Simulation summary

Crystal, Symmetry, System, measured, Functional, Remark, Calculated Eg (direct) [eV]
Ru₂GeSi, P2₁, -, "RuSi0.5Ge0.5 (alloy, P213): band gap = 0.2 eV (electrical transport)", HSE06 hybrid DFT, "doubtful: the step to a band edge, which was taken from another method's bands, may not hold here", 0.675
MgCd₃O₄, Amm2, "(010)-oriented surface, 13.0 Å slab", -, PBE0@PBE, -, 2.279
3R-MoSSe, R3m, "two-dimensional (2D) nanosheet, 2 monolayers", -, HSEsol, -, 1.700
c-Si, -, "(110)-oriented surface, H-capped slab of thickness 5.8 Å", "bulk Si (Fd-3m): smallest direct gap = 3.4 eV (298 K, at Γ)", HSE06 hybrid DFT, -, 2.197
In₂AlP₃, Cc, "(010)-oriented surface, 6.1 Å slab", -, HSE06@PBE, -, 1.470
β-Ga2Se3, Cc, -, "band gap = 1.98 eV (β, 300 K, electrical)", rev-vdW-DF2, -, 0.977
PbBr₂, R3̄m, "two-dimensional (2D) nanosheet, 2 monolayers", "bulk PbBr2 (Pnma): band gap = 4.1 eV (8 K, two-photon excitation spectroscopy)", HSE06 hybrid DFT, -, 3.637
rhombohedral Al₄C₃, R3̄m, "(112̄0)-oriented surface, 6.7 Å slab", -, GGA-PBE, -, 1.674
SnPtS₄, P2/m, "two-dimensional (2D) nanosheet, 2 monolayers", -, DFT-LDA, -, 1.339
monoclinic GaAlO₃, -, "(100)-oriented surface, 17.7 Å slab", "GaAlO3 (alloy, R-3c): band gap = 6.45 eV (film, XPS energy-loss onset)", HSE06@PBE, -, 5.158
In₃GaAlSb₅, R3m, -, -, HSE06 hybrid DFT, -, 0.275
MoSeTe, P3m1, "two-dimensional (2D) nanosheet, 2 monolayers", -, MS2, -, 0.722
matlockite PbFCl, -, "(100)-oriented surface, 8.0 Å slab", "bulk PbFCl (P4/nmm): optical gap = 4.59 eV (single crystal, transmission edge)", HSE06@PBE, -, 4.899
HfPtS₄, P2/m, -, -, HSE06@PBE, doubtful: the cell's symmetry or starting geometry may have kept it from a lower structure, 1.807
BaS, -, "(110) thin film, thickness ~11 Å, Sr replacing the outermost Ba atoms", -, HSE06@PBE, -, 2.677
rutile-type ZrO₂, -, -, "ZrO2 (monoclinic, P21/c): smallest direct gap = 5.3 eV (electron energy loss spectroscopy)", HSE06@PBE, -, 5.536
Cs₂O, R3̄m, "(112̄0)-oriented surface, 10.6 Å slab", "bulk Cs2O (R-3m): smallest direct gap = 2.2 eV (powder, 4.2 K, optical absorption)", r2SCAN meta-GGA, -, 0.820
Zn₄S₃Se, P3m1, "(112̄0)-oriented surface, 9.5 Å slab", -, PBE+D3, -, 2.492
CsRbI₂, -, "(112̄0) thin film, parent-cubic {110} orientation, with a thickness of about 11 Å", -, HSE06 hybrid DFT, -, 4.363
BN, P-6m2, "sheet, 5 layers", "BN (hexagonal (layered), P63/mmc): smallest direct gap = 6.42 eV (film, 300 K, photocurrent excitation spectroscopy)", DFT-LDA, -, 4.329
SnS₂, Fd3̄m, -, "SnS2 (CdI2 type (C6), P-3m1): smallest direct gap = 2.88 eV (direct transition, optical absorption)", HSE06@PBE, -, 2.086
K2ClBr, R-3m, "(10-10) surface, 7.6 Å film", -, DFT-LDA, -, 2.576
Ba₂YNbO₆, Fm3̄m, "(110)-oriented surface, 8.9 Å slab", "bulk Ba2YNbO6 (Fm-3m): band gap = 3.8 eV (powder, diffuse reflectance)", r2SCAN meta-GGA, -, 2.718
SrCaO₂, P6̄m2, "(112̄0)-oriented surface, 8.5 Å slab", -, HSE06+D3(BJ), -, 1.905